formula  symmetry  case  method  remark  result  experimental value
CdSbO2Cl  C2/m  -  PBEsol  -  ΔEf -1.2 eV/atom  -
MoCo7  #187  -  HSE12s  doubtful: the cell isn't fully relaxed  calculated energy gap 0.0 eV  -
Ba2AgLiTe2F2  #115  -  mBEEF  -  calculated lowest direct bandgap 2.552 eV  -
indium orthotantalate  #63  -2.4% (001) biaxial strain, out-of-plane dimension fixed  HSE06  -  calculated lowest direct bandgap 5.146 eV; reciprocal of the direction-averaged inverse hole effective mass 1.342 m0; total energy per atom referenced to zero strain 11.62 meV/atom; ⟨σ∥⟩ (tension positive) -5.311 GPa  -
BaSrSeTe  R3m  -  r²SCAN  -  conduction-band effective mass 0.39 m0  -
β-plumbous oxide  -  -  vdW-DF2  -  mean atomic volume 23 Å3/atom  volume = 19.30 Å³/atom (diffraction)
Sn4S7Te  #156  -  rVV10  -  mean atomic volume 24 Å3/atom  -
Pb4Sb2S  I4/mmm  -  r²SCAN  -  DOS near EF (about ±0.2 eV) 0.190 states/eV per atom  -
Rb2PdS2  #36  -  r²SCAN  -  mean atomic volume 27 Å3/atom  -
GaCuS2  #166  -  B1WC  -  calculated energy gap 1.6 eV  GaCuS2 (chalcopyrite, I-42d): band gap = 2.43 eV (300 K)
hcp Al  P63/mmc  -  HSE06  -  DOS near EF (about ±0.2 eV) 0.372 states/eV per atom; ⟨vF⟩ 16.55 10⁵ m/s; Voigt–Reuss–Hill shear modulus 22.06 GPa; modulus of elasticity (Hill average) 60.56 GPa; E − E(Pm-3n) -42.45 meV/atom; Poisson's ratio νH in the Hill approximation 0.373  Al (Fm-3m): Poisson's ratio = 0.33 (>99.5% pure); Al (fcc, Fm-3m): shear modulus = 26.2 GPa (99.996 mass% purity), Young's modulus = 70 GPa
La2FeAlSe6  #225  -  PBEsol  -  ΔEf -1.0 eV/atom  -
Mn4PdPtNi4  #83  -  PBEsol  -  softest optical mode frequency at q = 0 (negative if unstable) 120.9 cm⁻¹  -
TiMnCoPt  #47  -  PBEsol+SOC  -  DOS near EF (about ±0.2 eV) 0.976 states/eV per atom; maximum spin magnetic moment on a single atom 2.832 μ_B; maximum magnitude of the site-projected orbital moment 0.051 μ_B  -
K2ZrTaO6  #225  -  SevenNet-l3i5 (machine-learned potential)  -  mean atomic volume 14 Å3/atom  -
Ti3NO2  #164  -  r²SCAN  -  mass per unit volume 5.434 g/cm³; mean nearest-neighbour distance 2.107 Å; a 2.966 Å; c-axis lattice parameter 7.605 Å; mean distance between the nitrogen site and the 6 closest atoms 2.055 Å  -
Cs3NbO2S2  Imm2  on the lattice of Cs3VO2S2  DSH  -  calculated lowest direct bandgap 5.552 eV  -
body-centered cubic argon  -  -  LDA  -  energy with respect to the hexagonal close-packed structure 7.28 meV/atom  -
tantalum(IV) telluride  #166  -  RPA@r²SCAN  doubtful: it includes the strain energy of another functional's geometry  ΔEf -0.4 eV/atom  -
Mg2PdO3  #71  -  PBEsol  -  mean atomic volume 10 Å3/atom  -
Ga3AlN3P  #160  -  rMGGAC  -  reciprocal of the direction-averaged inverse hole effective mass 0.414 m0  -
Ga2AlAsN2  #20  -  PBEsol  -  Voigt–Reuss–Hill shear modulus 69.70 GPa; modulus of elasticity (Hill average) 177.4 GPa; Poisson's ratio νH in the Hill approximation 0.273; empirically estimated Vickers hardness 10.52 GPa; polycrystalline longitudinal sound velocity 6.529 km s⁻¹  -
LaPd2P  #65  -  PBEsol  -  mass per unit volume 8.383 g/cm³; mean nearest-neighbour distance 2.569 Å; a 4.069 Å; b lattice parameter 18.53 Å; c-axis lattice parameter 4.022 Å; average distance from the Pd site to its first coordination shell 2.440 Å  -
Rh4NiCu  P3m1  -  PBEsol+DMFT  -  largest long-lived d-shell local moment in the paramagnetic state 0.325 μ_B; largest unscreened (instantaneous) d-shell local moment 1.309 μ_B; mass enhancement m*/m 1.450  -